{"compound": "SiGe(11-20)", "space_group": "P-6m2", "system": "7.8 Å layer with hydrogen surface passivation", "method": "PBEsol0", "ionisation energy [eV]": 5.47}
{"compound": "SnGe5N8", "space_group": "R-3m", "system": "point defect S_N (next to 4 Ge), 1 out of 16", "method": "SevenNet-0 (machine-learned potential)", "substitutional energy [eV]": 0.59}
{"compound": "ε-dititanium nitride(001)", "system": "7.6 Å thick", "method": "DFT (PBE)", "WF [eV]": 3.17}
{"compound": "δ′-niobium nitride(10-10)", "system": "7.8 Å thick", "method": "DFT-LDA", "remark": "doubtful: it includes the strain energy of another functional's geometry", "surface formation energy [J m⁻²]": 2.85}
{"compound": "TiLiO2(100)", "space_group": "I41/amd", "system": "4.1 Å thick", "method": "MACE-MPA-0 (machine-learned potential)", "surface formation energy [J m⁻²]": 0.62}
{"compound": "Al3In2As5", "space_group": "R3m", "system": "point defect Te_As (site 3 of 5), dopant: Te, 20%", "method": "DFT-LDA", "unit-cell parameter a [Å]": 4.190, "lattice constant c [Å]": 51.06, "average distance from the impurity site to the 4 nearest atoms [Å]": 2.683, "ΔV/V (per-atom volumes) [%]": 5.964}
{"compound": "TiSnS4", "space_group": "P2/m", "system": "sheet, 1 layer", "method": "DFT (PBEsol)", "remark": "doubtful", "WF [eV]": 6.34}
{"compound": "TiVZrHf2N5", "space_group": "Imm2", "method": "LAK", "remark": "doubtful: it includes the strain energy of another functional's geometry", "energy relative to the composition-weighted average of Hf2Zr2TiN5 and Hf2V2TiN5 in their Immm forms [meV/atom]": 4.164}
{"compound": "vanadium digermanide (VGe2)", "space_group": "P6222", "system": "(0001)-oriented surface, 10.9 Å thick", "method": "DFT-LDA", "electronic density of states near the Fermi level (within about 0.2 eV) [states/eV per atom]": 0.908, "spin polarization near the Fermi level [%]": -0.58, "largest single-site spin moment (m_max) [μ_B]": 0.906}
{"compound": "LaOH", "space_group": "P4/nmm", "method": "r2SCAN+rVV10", "remark": "doubtful: it includes the strain energy of another functional's geometry", "ΔHf [eV per atom]": -2.48}
{"compound": "Ga2PAs(100)", "space_group": "C2/m", "system": "19.7 Å thick", "method": "DFT (PBE)", "ionisation energy [eV]": 4.49}
{"compound": "CsCrCl3", "space_group": "C2/m", "system": "(010) surface, 10.7 Å film", "method": "DFT (PBEsol)", "remark": "not the ground state", "net magnetic moment μ [μB per atom]": 0.80}
{"compound": "Ta2PdS4TeSe", "space_group": "Cm", "method": "PBE+D3(BJ)", "energy relative to the composition-weighted average of PdTa2S4Se2 and PdTa2S4Te2 in their Cm forms [meV/atom]": -3.834}
{"compound": "zinc-blende BP", "space_group": "F-43m", "system": "(110) surface, 4.8 Å film", "method": "DFT (PBEsol)", "WF [eV]": 5.87}
{"compound": "nickel (Ni)", "system": "(001)-oriented surface, 5.3 Å thick", "method": "DFT (PBEsol)", "net magnetic moment μ [μB per atom]": 0.72}
{"compound": "lanthanum lutetium oxide (LaLuO3)", "space_group": "Pnma", "system": "point defect Cl_O (4-fold site), dopant: Cl, 4.17%", "method": "DFT (PBEsol)", "remark": "doubtful: the moment doesn't fit the electron count, so bands are partly filled on this k-mesh", "net magnetic moment of the simulation cell (spin only) [μ_B]": 0.535, "largest single-site spin moment (m_max) [μ_B]": 0.057}
{"compound": "hexagonal gallium(II) sulfide", "system": "sheet, 2-layer", "measured": "bulk GaS (P63/mmc): smallest direct gap = 2.92 eV (modulated reflectance at room temperature)", "method": "HSE06@PBE", "calculated smallest direct gap [eV]": 3.137}
{"compound": "tungsten trisulfide (WS3)", "space_group": "P4/ncc", "system": "sheet, 2-layer", "method": "rev-vdW-DF2", "ionisation energy [eV]": 5.95}
{"compound": "HgSiN2(11-20)", "space_group": "P3m1", "system": "4.7 Å thick", "method": "DFT (PBE)", "remark": "doubtful: the cells may differ in a second way, such as a distortion that only some of them made, so their differences needn't come from the stated change", "electron affinity (EA) [eV]": 5.37}
{"compound": "CdZn2S3(100)", "space_group": "Cmc21", "system": "11.9 Å thick", "method": "DFT (r2SCAN)", "surface formation energy [J m⁻²]": 0.46}
{"compound": "LaBiPb2", "space_group": "P4/mmm", "method": "DFT-LDA", "Voigt–Reuss–Hill shear modulus [GPa]": 18.90, "isotropic Young's modulus in the Voigt–Reuss–Hill (VRH) scheme [GPa]": 51.28, "ω_max(Γ) of the simulation cell [1/cm]": 122.7, "Poisson's ratio (Voigt–Reuss–Hill average)": 0.356, "longitudinal wave speed cL in a polycrystal [km s⁻¹]": 2.775, "transverse sound velocity vt of the polycrystalline aggregate [km s⁻¹]": 1.312}
{"compound": "orthorhombic tridymite (SiO2)", "space_group": "C2221", "measured": "volume = 15.08 Å³/atom (diffraction)", "method": "DFT-LDA", "volume [Å³/atom]": 12.9}
{"compound": "Ga3In3PAs5", "space_group": "R3", "system": "point defect V_As^× (site 3 of 3), 24-atom supercell, referenced to the pure elements", "method": "PBE+D4", "remark": "doubtful: it includes the strain energy of another functional's geometry", "E_f [eV]": 2.60}
{"compound": "cobalt (Co)", "system": "(0001) film, approx. thickness 12 Å, Rh instead of the outermost Co", "method": "DFT-LDA", "net magnetic moment μ [μB per atom]": 1.19}